AlB₆N₇ (R3, rhombohedral) by HSE06 -> computed direct gap Eg,dir 5.385 eV
Al₃Se₂S (C2/c, monoclinic) by SG4 (remark: doubtful: it includes the strain energy of another functional's geometry) -> ΔEf -0.44 eV/atom
Sn₃Ta₂Se₁₀ (P3̄m1, trigonal) by vdW-DF3-opt1 (remark: doubtful: it includes the strain energy of another functional's geometry) -> ΔEf -0.51 eV/atom
Bi₂O₂Se (Immm, orthorhombic), cell parameters taken from Bi₂O₂S by N12 -> me* 0.17 m_e [experiment: unstrained Bi2O2Se (tetragonal anti-ThCr2Si2 type, I4/mmm): electron mass 0.17 m_e (single crystal, in the basal plane, Shubnikov-de Haas)]
TiSe₂ (P6₃mc, hexagonal), +0.8% isotropic strain within the (0001) plane by N12 -> computed energy gap 0.00 eV [experiment: unstrained TiSe2 (1T, normal state (1x1x1), P-3m1): band gap 0.08 eV (300 K, ARPES)]
Hg₄MgS₃Se₂ (R3m, rhombohedral) by r2SCAN -> bulk modulus B0 55 GPa
C₆H₆N₂O₂Te (P1̄, triclinic), under 2 GPa by HSE06+D3(BJ) -> computed direct gap Eg,dir 2.893 eV
GaNb₃N (Cmcm, orthorhombic), +0.8% isotropic strain within the (001) plane by r2SCAN -> density of states N(E) averaged over approximately EF ± 0.2 eV 0.465 states/eV per atom, energy difference ΔE with respect to the unstrained lattice 2.144 meV per atom, mean biaxial stress (tension positive) 2.924 GPa
W₃Zr₃C₅ (Cm, monoclinic), -1% isotropic strain within the (001) plane by PET-MAD-S 1.6 (machine-learned potential) -> energy difference ΔE with respect to the unstrained lattice 3.012 meV per atom, mean biaxial stress (tension positive) -3.890 GPa
Ac₂SiI₂ (P3̄m1, trigonal), -2% isotropic strain within the (0001) plane by rev-vdW-DF2 -> strain perpendicular to the (0001) plane 1.712 %
In₅Hf₃ (Pmmm, orthorhombic) by SCAN -> density of states N(E) averaged over approximately EF ± 0.2 eV 0.438 states/eV per atom
Au₂Pd₆W (C2/m, monoclinic) by HSE06 -> V/N 15.4 Å³ per atom
In2SbSe (R-3m) by HSE06 -> computed energy gap 0.00 eV
Mo4IrPt2Ni (Amm2) by MACE-MPA-0 (machine-learned potential) -> isotropic shear modulus μ (Hill approximation) 96.66 GPa, E_VRH 258.1 GPa, VRH Poisson's ratio 0.335, vL (polycrystal) 5.186 km/s, polycrystalline transverse sound velocity 2.583 km/s, Debye characteristic temperature from elastic data 352.4 K
GaAlO3 (P2/m) by PBEsol -> ΔEf -2.40 eV/atom
Al₃Cu₃Zr₂Sc (Amm2, orthorhombic) by PET-MAD-S 1.6 (machine-learned potential) -> isotropic shear modulus μ (Hill approximation) 64.54 GPa, E_VRH 161.9 GPa, VRH Poisson's ratio 0.255, vL (polycrystal) 5.927 km/s, polycrystalline transverse sound velocity 3.402 km/s, Debye characteristic temperature from elastic data 441.8 K
Pd₄RhSc₅ (P4/mmm, tetragonal) by PBEsol -> V/N 17.1 Å³ per atom
HgMg4Se2Te3 (R3m), +1.6% uniaxial strain along [11-20], other dimensions held by LAK -> computed energy gap 1.21 eV
Cu₂Pt₃ (R3̄m, rhombohedral) by vdW-DF3-opt1 (remark: doubtful: it includes the strain energy of another functional's geometry) -> ΔEf -0.12 eV/atom
COS (R3m) by HSE06+D3 -> computed energy gap 6.19 eV
TaCs₂I₆ (P3̄m1, trigonal) by r2SCAN -> density of states N(E) averaged over approximately EF ± 0.2 eV 1.030 states/eV per atom
C₁₈H₁₀Cl₂O₂Te₂ (P1̄, triclinic) by HSE06+D3 (remark: doubtful) -> hole effective mass mh* harmonically averaged over directions 3.152 m_e
HfCo₂NiO₆ (R3, rhombohedral), +0.8% isotropic strain within the (0001) plane by PBEsol -> strain perpendicular to the (0001) plane -1.101 %
CsIBr (C2/m, monoclinic), 100% unlike-species pairs, C2/m ordering by LDA (remark: doubtful: it includes the strain energy of another functional's geometry) -> E − E(Cm order, 100% unlike pairs) -23.82 meV per atom
elpasolite SmNaCs₂Cl₆, under 2 GPa by PBEsol -> lattice parameter a 10.47 angstrom, crystal density 3.777 g cm⁻³, average nearest-neighbor distance 2.830 angstrom, shortest Cl nearest-neighbour distance 2.611 angstrom, largest Cl–ligand distance in the first coordination shell 2.622 angstrom, change in cell volume -7.638 % [experiment: SmNaCs2Cl6 (Fm-3m) at ambient pressure: a = 10.834 Å (X-ray powder diffraction)]
fluorite CaF₂, +1% uniaxial deformation along [111], cell otherwise fixed by TASK -> me* 2.24 m_e
MnSe (P-3m1) by r2SCAN+rVV10 -> absorption edge at α = 10 μm⁻¹ 2.473 eV, power reflection coefficient at 589 nm 26.02 %, index of refraction at 589 nm 3.074, imaginary part of the refractive index at 589 nm 0.150, index of refraction at 193 nm 2.318, imaginary part of the refractive index at 193 nm 1.606 [experiment: MnSe (Fm-3m): refractive index 3.12 (at 589 nm)]
CAl₄Cl₆O (R3m, rhombohedral) by rev-vdW-DF2 -> V/N 25.8 Å³ per atom
InFeRuTa (F4̄3m, cubic) by PBEsol -> ΔEf -0.17 eV/atom
SnS2 (R-3m), +1% biaxial strain in the (10-10) plane by vdW-DF -> computed energy gap 1.32 eV [experiment: unstrained SnS2 (2H): band gap 2.18 eV]
VZr₂Si₂ (P4/mbm, tetragonal) by SCAN+rVV10 -> ΔEf -0.80 eV/atom
CaSrTeO₅ (P1, triclinic) by r2SCAN (remark: doubtful) -> hole effective mass mh* harmonically averaged over directions 3.329 m_e